SnSi3 (space group P3m1), at 1.5 GPa
functional: LDA
calculated energy band gap: 0.00 eV

Ge1 Si5 (space group Imm2), P = 8 GPa
functional: Tersoff (force field)
lowest zone-center optical phonon frequency (negative if imaginary): 166.9 cm⁻¹

ScInN2 (space group P4/mmm), +3% uniaxial strain along [001]
functional: GGA-PBEsol
lowest zone-center optical phonon frequency (negative if imaginary): 118.4 cm⁻¹

Hf1 N3 Zr2 (space group C2/m)
functional: GGA-PBEsol
remark: doubtful: it includes the strain energy of another functional's geometry
relative energy vs. P2/m ordering: -3.231 meV/atom

C1 N3 Ti4 (space group C2/m), ε_biax = +2.25% in the (001) plane
functional: GFN1-xTB (tight binding)
ΔE vs. the undeformed cell: 12.28 meV/atom
average in-plane stress (σxx + σyy)/2 (tensile > 0): 8.396 GPa

PbBiScTe4 (space group I-4m2)
functional: PET-MAD-S 1.6 (machine-learned potential)
formation energy per atom: -0.62 eV/atom

Nb1 Re1 Se4 (space group P-6m2), same cell size and shape as NbReS4
functional: LDA
average DOS within approximately ±0.2 eV of the Fermi level: 0.670 states/eV per atom

In4SiGe3O14 (space group R-3m), -2% uniaxial strain along [1-100]
functional: GGA-PBE
remark: doubtful
mh* (harmonic average over directions): 2.470 m0

HgCdSeTe (space group Amm2)
functional: PBE+D3
average DOS within approximately ±0.2 eV of the Fermi level: 0.232 states/eV per atom
mean magnitude of the group velocity on the Fermi surface: 7.334 10⁵ m/s

Ge1 O2 Pb1 (space group P4/nmm)
functional: HSE
calculated energy band gap: 1.94 eV

TiBiO3 (space group Pm-3m)
functional: GGA-PBE
V/N: 12.5 Å3/atom

C, two-dimensional structure, +2.4% in-plane biaxial strain
functional: rSCAN
remark: doubtful
work function Φ: 4.53 eV

β-SnSe, ε_biax = -1.5% in the (010) plane
functional: LAK
remark: doubtful: the gap is so narrow that the bands may be inverted
mh* (harmonic average over directions): 0.112 m0
experiment: unstrained SnSe (orthorhombic Pnma (layered, black-phosphorus-like)): hole mass = 0.2 m_e (Shubnikov-de Haas oscillations)

Cd8S7Se (space group P3m1)
functional: GGA-PBEsol
effective mass of electrons: 0.10 m0

Hf2ZrSnO8 (space group Pmm2)
functional: GGA-PBE
ρ_calc: 8.345 g/cm³
nearest-neighbor distance averaged over all atoms: 2.059 Å
lattice constant a: 3.598 Å
lattice parameter b: 3.604 Å
cell length c: 10.66 Å
mean Sn-site bond distance (CN = 4): 2.069 Å

Hf1 N6 W1 Zr4 (space group Pm)
functional: LDA
average DOS within approximately ±0.4 eV of the Fermi level: 0.340 states/eV per atom

Hf1 S4 Zr1, two-dimensional structure, +1.2% uniaxial strain along the shortest lattice vector
functional: GGA-PBE
calculated minimum direct energy gap: 1.289 eV

HfZrTi2Se8 (space group Pmm2), +1.8% shear strain between [100] and [010]
functional: PBE+D3(BJ)
nearest-neighbor distance averaged over all atoms: 2.537 Å
shortest Zr–neighbor distance in the first coordination shell: 2.545 Å
longest center-to-vertex distance in the Zr coordination polyhedron: 2.789 Å

Mo2 W5 (space group Fmmm), +1.2% strain applied along the [010] axis
functional: r²SCAN
lattice constant a: 3.152 Å
lattice parameter b: 4.533 Å
cell length c: 31.19 Å
ρ_calc: 16.56 g/cm³
nearest-neighbor distance averaged over all atoms: 2.727 Å
shortest W–neighbor distance in the first coordination shell: 2.723 Å

NiCuAl2 (space group R3m), on the lattice of NiAgAl2
functional: r²SCAN
mean magnitude of the group velocity on the Fermi surface: 5.102 10⁵ m/s

Mg1 Ti1 (space group R-3m)
functional: GGA-PBEsol
formation energy per atom: 0.20 eV/atom

Mg1 O8 Zn7 (space group Pm), -0.8% strain applied along the [010] axis
functional: rigid-ion Morse (force field)
V/N: 11.7 Å3/atom

MoWS4, sheet, +6% biaxial strain in its plane
functional: GGA-PBEsol
lowest zone-center optical phonon frequency (negative if imaginary): 128.5 cm⁻¹

SiSn (space group P3m1)
functional: LDA
average DOS within approximately ±0.2 eV of the Fermi level: 0.167 states/eV per atom